r2SCAN+D3(BJ) run on NaO [Cmce, orthorhombic], Va_Na⁰, supercell of 32 atoms, under oxygen-rich conditions finished: formation energy = 0.61 eV
hybrid DFT (HSE06) run on SrLaZn2Si2(11-20) [P-3m1, trigonal], 10.5 Å slab (remark: doubtful: it includes the strain energy of another functional's geometry) finished: surface energy = 1.21 J/m2
MACE-MPA-0 (machine-learned potential) run on AlTiSiN [P6_3mc, hexagonal] (remark: doubtful: it relaxed to a cell whose proportions differ from the given one's by over 8%; without LO-TO splitting) finished: highest zone-center phonon = 465 cm-1
hybrid DFT (HSE06) run on NaLiAu2Br4 [P2/m] finished: electron effective mass = 0.42 m_e
DFT (r2SCAN) run on MgCdS2 [Pna21], (100) surface, 3.5 Å film finished: ionization potential = 6.34 eV
PBEsol+DMFT run on Ti3Cr3CN5 [P3m1, trigonal], Va_Cr⁰ (site 3 of 3), 48-atom simulation cell (remark: not the ground state) finished: largest lasting moment of a d shell in the paramagnet = 2.815 μB, largest instantaneous moment of a d shell = 3.052 μB
hybrid DFT (HSE06) run on W3RuIr2 [P4/mmm], (101) surface, 5.4 Å film finished: work function = 4.62 eV
hybrid DFT (HSE06) run on MnBiVO5 [P-1, triclinic], Mo_V, 1 out of 4 finished: computed widest gap near the Fermi level = 1.692 eV, computed gap between filled and empty levels = 1.692 eV, net spin moment of the cell = 1 μB, largest spin moment on one atom = 4.405 μB [experiment: undoped MnBiVO5 (P-1): band gap 1.8 eV (powder, diffuse reflectance)]
hybrid DFT (HSE06) run on Rb6In5GeAs6 [C2/m, monoclinic], near pair finished: computed widest gap near the Fermi level = 0.608 eV, computed gap between filled and empty levels = 0.608 eV
DFT (r2SCAN) run on W4Ni9 [R-3m, rhombohedral], Va_W⁰ (16-fold site), 52-atom simulation cell finished: density of states within about 0.4 eV of the Fermi level = 1.141 states/eV per atom
DFT (LDA) run on Cs2SrMnBr6 [P-3m1, trigonal] finished: largest spin moment on one atom = 4.480 μB
DFT (r2SCAN) run on Fe2Pt2PdNi(010) [Cm, monoclinic], 3.8 Å slab finished: surface energy = 2.10 J/m2
DFT (LDA) run on YHfNi2Al4 [Amm2], neutral Al-on-Hf antisite, 32-atom cell finished: density of states within about 0.4 eV of the Fermi level = 0.383 states/eV per atom
optB88-vdW run on RuCo2PtAl4 [R-3m], neutral Co vacancy, 32-atom cell finished: density of states within about 0.4 eV of the Fermi level = 0.396 states/eV per atom
optB88-vdW run on PdInF6 [C2/m] (remark: doubtful: a missing or small moment may come from starting with too little spin, or none) finished: density of states within about 0.4 eV of the Fermi level = 0.418 states/eV per atom
hybrid DFT (HSE06) run on ordered Ta0.5Nb0.5C(101) [I4_1/amd, tetragonal], 4.0 Å slab finished: density of states within about 0.2 eV of the Fermi level = 0.236 states/eV per atom
HSE12s run on MgZrNi2Bi2 [I-42d], (110) surface, 8.7 Å film finished: computed band gap = 0.28 eV
optB88-vdW run on ZnSiO3(010) [Pnc2, orthorhombic], 14.4 Å slab (remark: doubtful: it includes the strain energy of another functional's geometry) finished: surface energy = 1.38 J/m2
DFT-PBEsol run on Mg6CuGaO8 [P4/mmm, tetragonal] finished: density of states within about 0.4 eV of the Fermi level = 0.050 states/eV per atom
hybrid DFT (HSE06) run on BaTiBi3(10-10) [P6_3/mmc, hexagonal], 13.0 Å slab finished: density of states within about 0.2 eV of the Fermi level = 0.456 states/eV per atom
DFT-PBEsol run on MnPt7Ge2(100) [I4/mmm, tetragonal], 5.9 Å slab finished: work function = 5.11 eV
DFT-PBEsol run on Ru4RhNi(11-20) [P3m1, trigonal], 4.0 Å slab finished: work function = 4.57 eV
DFT-PBEsol run on Mn3GaN [R-3m] finished: largest spin moment on one atom = 0.897 μB [experiment: Mn3GaN (cubic, Pm-3m): ordered moment 2.34 μB (for Mn, 4.2 K)]
DFT-PBEsol run on SrAl [Cmcm, orthorhombic], Al_Sr⁰, supercell of 32 atoms, under aluminum-rich conditions finished: formation energy = 0.23 eV
r2SCAN+SOC run on LaScC(010) [Pmmn, orthorhombic], 18.3 Å slab (remark: doubtful: it includes the strain energy of another functional's geometry) finished: surface energy = 0.91 J/m2
hybrid DFT (HSE06) run on CoTi2Si2 [P4/mbm, tetragonal], Va_Si⁰, 30-atom supercell, referenced to the pure elements (remark: doubtful: it includes the strain energy of another functional's geometry) finished: formation energy = 3.69 eV
mBEEF run on Nb4C5 [I4/m, tetragonal] finished: density of states within about 0.4 eV of the Fermi level = 0.376 states/eV per atom
r2SCAN+rVV10 run on WMoSTe3 [Pm], neutral S vacancy (next to 2 Mo and 1 W), 24-atom cell, from the pure elements finished: formation energy = 3.97 eV
DFT (r2SCAN) run on Ba2OFAt [C2/m, monoclinic], La_Ba (5-fold site), 1 out of 12 finished: lattice constant a = 14.27 Å, lattice constant b = 4.406 Å, lattice constant c = 10.77 Å, mean distance from the doped site to its 5 nearest neighbours = 2.434 Å, change in volume per atom = -0.776 %
DFT (r2SCAN) run on Mn2CoAl [F-43m, cubic] (remark: doubtful: the run may have ended in a false, metastable or unconverged electronic or spin state) finished: largest spin moment on one atom = 3.664 μB
MACE-MPA-0 (machine-learned potential) run on VRuRhZn(110) [F-43m, cubic], 6.3 Å slab finished: surface energy = 1.92 J/m2
vdW-DF3-opt2 run on Ti2C(11-20) [P-3m1, trigonal], 9.1 Å slab (remark: doubtful: it includes the strain energy of another functional's geometry) finished: surface energy = 2.87 J/m2